Simulation summary

[GGA-PBEsol] CoCu2PtSn2Zr2 (P-4m2): elastic constant C33 = 182.5 GPa, elastic constant C44 = 64.13 GPa, Poisson's ratio (Hill average) = 0.386, longitudinal speed of sound in a polycrystal = 4.545 km/s, transverse speed of sound in a polycrystal = 1.957 km/s, elastic Debye temperature = 260.2 K
[vdW-DF] AsITe (P3m1): mean electron effective mass = 0.34 electron masses
[MS2] CdHg2MgSe4 (P3m1) (remark: doubtful: the gap is so narrow that the bands may be crossed or inverted): theoretical smallest direct gap = 0.034 eV
[Stillinger-Weber (force field)] HgCd6Te7 (I-4m2) (remark: without LO-TO splitting): highest zone-center phonon frequency = 203 cm⁻¹
[BEEF-vdW] Cd2O4Pt (Cmmm): theoretical smallest direct gap = 0.438 eV
[HISS] Ga4Mn (Im-3m) (remark: not the ground state): density of states within about 0.2 eV of the Fermi level = 0.330 states/eV per atom, spin polarisation near the Fermi level = 21.30 %, largest spin moment on one atom = 3.147 μB [measured: ordered moment = 0.8 μB (for Mn, at 1.5 K, by neutron powder diffraction, on a polycrystal)]
[M06-SX] strontium peroxide (C2/c), under +1.5% shear between [010] and [001] (remark: doubtful: the differences between the cells may be largely numerical noise or rounding): hole mass (harmonic mean over directions) = 1.577 m_e
[HSE] Pb6S2SeTe3 (C2/m), (001) biaxial strain, ε = +0.75%: theoretical band gap = 1.07 eV
[DFT-LDA] SeTe2 (R3m), (0001) biaxial strain, ε∥ = +2.4%, ε⊥ = 0: theoretical smallest direct gap = 0.713 eV
[r²SCAN] Cd5Cu (P4/mmm): volume = 19.8 Å³ per atom
[HSE06+D3] ferrocene (C10H10Fe) (P21/c), at a pressure of 4 GPa: lattice constant a = 5.329 Å, lattice constant b = 7.662 Å, lattice constant c = 9.278 Å, density = 1.954 g/cm³, mean distance to the nearest neighbour = 1.120 Å, shortest distance from Fe to its first shell of neighbours = 2.025 Å
[PET-OMat-S (machine-learned potential)] CeLi2In (Fm-3m): volume = 21.7 Å³ per atom
[PBEsol+SOC] Hf5S4 (I4/m) (remark: doubtful): density of states within about 0.2 eV of the Fermi level = 0.488 states/eV per atom
[PET-OMat-S (machine-learned potential)] AsCa2H (P4/nmm): volume = 20.2 Å³ per atom
[HSE06+D3(BJ)] C10H8Cl2AgI2N2 (P-1), -1.2% biaxial strain in the (001) plane: theoretical band gap = 0.00 eV
[r²SCAN] N7Nb2Ti3V2 (R3m), at a pressure of 20 GPa: theoretical band gap = 0.00 eV
[PBEsol+DMFT] Zr2VMnGe2 (P-4m2): largest lasting moment of a d shell in the paramagnet = 1.423 μB, largest instantaneous moment of a d shell = 2.398 μB, mass enhancement of the quasiparticles = 2.306
[HSE] AgCo (R-3m), alternating spin-up and spin-down (0001) planes: net magnetic moment = 0.00 μB per atom
[HSE] C4CsCu2K (P4/mmm), (001) biaxial strain, ε = +0.5%: lattice constant a = 4.661 Å, lattice constant c = 19.82 Å, density = 2.677 g/cm³, mean distance to the nearest neighbour = 1.923 Å, shortest distance from Cs to its first shell of neighbours = 3.353 Å, longest distance from Cs to its first shell of neighbours = 3.355 Å
[r²SCAN] gallium niobate (C2/m): mean electron effective mass = 1.77 electron masses
[HSE03] Fe3Mn3Ni2Pt2 (P4mm), at a pressure of 1.5 GPa: theoretical band gap = 0.00 eV
[GGA-PBEsol] FeB2 (P6/mmm), on the lattice of TaB2: theoretical band gap = 0.00 eV
[GGA-PBEsol] OSe3Te (P1), at a pressure of 2 GPa: volume = 22.0 Å³ per atom
[GGA-PBEsol] Zn3S2Se (P63mc) (remark: without LO-TO splitting): highest zone-center phonon frequency = 336 cm⁻¹